| compound | space group | system | expt. | theory | volume per atom [Å^3/atom] |
|---|---|---|---|---|---|
| Hf2GeSiO8 | Cmm2 | - | - | r2SCAN meta-GGA | 10.4 |
| Ga4AsSb3 | Amm2 | - | - | DFT (PBE) | 28.4 |
| Zn3HgS2Se2 | Cm | under uniaxial strain of +0.75% in the [100] direction | - | DFT (PBEsol) | 22.2 |
| α-trisilicon tetranitride | - | (11-20) plane strained biaxially by +1.5% | unstrained Si3N4 (P31c): volume 10.49 Å³/atom (diffraction) | GFN1-xTB (tight binding) | 11.6 |
| NbTa2C3 | Ima2 | - | - | WC | 12.0 |
| TiCoF6 | P4/mmm | ordered P4/mmm structure with 67% unlike-atom pairs | - | r2SCAN meta-GGA | 14.6 |
| Al2GaInSb4 | P3m1 | ordered P3m1 structure with 20% unlike-atom pairs | - | MACE-MPA-0 (machine-learned potential) | 31.3 |
| Al2CS | R3m | under uniaxial strain of +1% in the [1-100] direction | - | DFT (PBE) | 15.8 |
| InSc2N3 | C2/m | - | - | PET-OMAD-S (machine-learned potential) | 11.6 |
| SnHgLi | P6_3/mmc | - | - | DFT (PBE) | 23.4 |
| InSc3N4 | P-6m2 | - | - | PBE+D3(BJ)-ATM | 13.7 |
| GaBNP | P-6m2 | - | - | PET-OMAD-S+D3(BJ) (machine-learned potential) | 14.1 |
| GaNbO4 | C2/m | - | GaNbO4 (C2): volume 12.59 Å³/atom (diffraction) | DFT-LDA | 12.3 |
| LiAu2 | P-3m1 | - | - | PET-OMat-S (machine-learned potential) | 16.5 |
| RhCu2Al6 | P2/m | - | - | r2SCAN meta-GGA | 16.2 |
| AlGaSc2N4 | Cm | - | - | DFT (PBE) | 10.4 |
| W3Ti | P2/m | - | - | DFT (PBE) | 16.0 |
| InVCSn | P3m1 | - | - | DFT (PBE) | 20.0 |
| tellurium-I | - | under uniaxial strain of -0.75% in the [11-20] direction | unstrained Te (P3121): volume 34.00 Å³/atom (diffraction) | PET-OMAD-S (machine-learned potential) | 31.7 |
| TaHfC2 | P-4m2 | - | - | r2SCAN+rVV10 | 14.7 |
| GeSi2O6 | C222 | under uniaxial strain of +1% in the [001] direction | - | rigid-ion Morse (force field) | 14.9 |
| CdPbSe2 | R3m | - | - | PET-OMat-S (machine-learned potential) | 34.6 |
| WTiO5 | Amm2 | - | - | DFT-LDA | 12.7 |
| tantalum monophosphide (TaP) | I4_1md | - | - | r2SCAN meta-GGA | 15.8 |
| PtRuBe2 | P4/mmm | under 2 GPa | - | DFT (PBE) | 10.9 |
| PdNi | R-3m | +2% biaxial strain in the (0001) plane | - | DFT (PBEsol) | 13.1 |
| MoZrN2 | R-3m | - | - | DFT (PBE) | 11.1 |
| Pb2ZrTiO6 | Pmm2 | - | - | DFT (PBEsol) | 13.6 |
| CSi3 | P3m1 | under uniaxial strain of +0.5% in the [0001] direction | - | DFT (PBEsol) | 14.4 |
| AlIn2P2As | Imm2 | - | - | PET-OMAD-S (machine-learned potential) | 24.5 |
| MgNaP | P6_3mc | - | - | PET-OMAD-S+D3(BJ) (machine-learned potential) | 23.2 |
| C16 CuAl2 | - | - | volume 14.96 Å³/atom (diffraction) | EAM (force field) | 15.8 |